AuNaTe4 (P2/c) was studied in revPBE, where its calculated band gap equals 0.4 eV.
C2Pb5Si (P3m1) (+0.75% equibiaxial strain in (0001)) was studied in r²SCAN, where its calculated band gap equals 0.0 eV.
CdF3HMg (Cmcm) was studied in GGA-PBEsol, where its volume equals 12 Å³ per atom.
Within PET-OMat-S+D3(BJ) (machine-learned potential), 1T-hafnium disulphide (P-3m1) (+1% [11-20] uniaxial strain) (remark: without LO-TO splitting) is found to have a top optical phonon of 333 cm⁻¹. When unstrained HfS2 (1T, P-3m1) is measured, the highest zone-centre phonon is 340.2 cm⁻¹ (300 K, Raman scattering).
SnSi2O6 (C2) (-0.5% uniaxial strain along [100]) was studied in rigid-ion Morse (force field), where its volume equals 15 Å³ per atom.
Within GGA-PBEsol, NbSi2Ti (R-3m) is found to have a density of 5.036 g/cm³, a mean distance to the nearest neighbour of 2.522 Å, a lattice constant a of 3.563 Å, a lattice constant c of 17.72 Å and a mean distance from the Nb site to its 6 nearest neighbours of 2.552 Å.
Within GGA-PBE, Ni (Fm-3m) (spins alternating (001) planes) is found to have a volume of 11 Å³ per atom. In the lab, Ni (Fm-3m) shows a volume of 10.94 Å³/atom (293 K, diffraction).
Within GGA-PBEsol, Ge2N4Si (Cc) (under 8 GPa pressure) is found to have a lattice constant a of 6.652 Å, a lattice constant b of 9.346 Å, a lattice constant c of 5.722 Å, a density of 5.256 g/cm³, a mean distance to the nearest neighbour of 1.766 Å and a shortest distance from Ge to its first shell of neighbours of 1.806 Å.
ordered WVSe1.5Te2.5 (P3m1) (in the ferromagnetic phase) was studied in GGA-PBEsol (remark: doubtful: it includes the strain energy of another functional's geometry), where its energy of formation equals -0.3 eV per atom.
Within PBE+U, Ca3CoO8Si2 (C2/c) is found to have an energy of formation of -3.1 eV per atom.
Within GGA-PBE, Ta3Al3C5 (P63/mmc) (remark: doubtful: it includes the strain energy of another functional's geometry) is found to have an energy of formation of -0.3 eV per atom.
Within GLLB-SC, rock-salt rubidium fluoride (-2% equibiaxial strain in (110)) is found to have a mean electron mass of 0.53 electron masses.
Within GGA-PBEsol, Mo2PtRh (Pmm2) (-1.6% equibiaxial strain in (100)) is found to have a lattice constant a of 2.832 Å, a lattice constant b of 4.351 Å, a lattice constant c of 4.705 Å, a density of 14.03 g/cm³, a mean distance to the nearest neighbour of 2.695 Å and a shortest distance from Mo to its first shell of neighbours of 2.689 Å.
Within PET-MAD-S 1.6 (machine-learned potential), O6Pb2SnTi (Fm-3m) (-0.75% equibiaxial strain in (001)) is found to have a volume of 13 Å³ per atom.
Within GGA-PBEsol, cubic germanium monoselenide (under 3 GPa pressure) is found to have a lattice constant a of 5.480 Å, a density of 6.118 g/cm³, a mean distance to the nearest neighbour of 2.740 Å, a shortest distance from Se to its first shell of neighbours of 2.740 Å, a longest distance from Se to its first shell of neighbours of 2.740 Å and a change in volume of -3.945 %. As measured, GeSe (high-temperature cubic B1, Fm-3m) at ambient pressure has a = 5.73 Å. As measured, GeSe (orthorhombic, Pnma) at ambient pressure has a density of 5.529 g/cm³.
Within RPBE, V2RuFe (P4/mmm) is found to have a calculated band gap of 0.0 eV.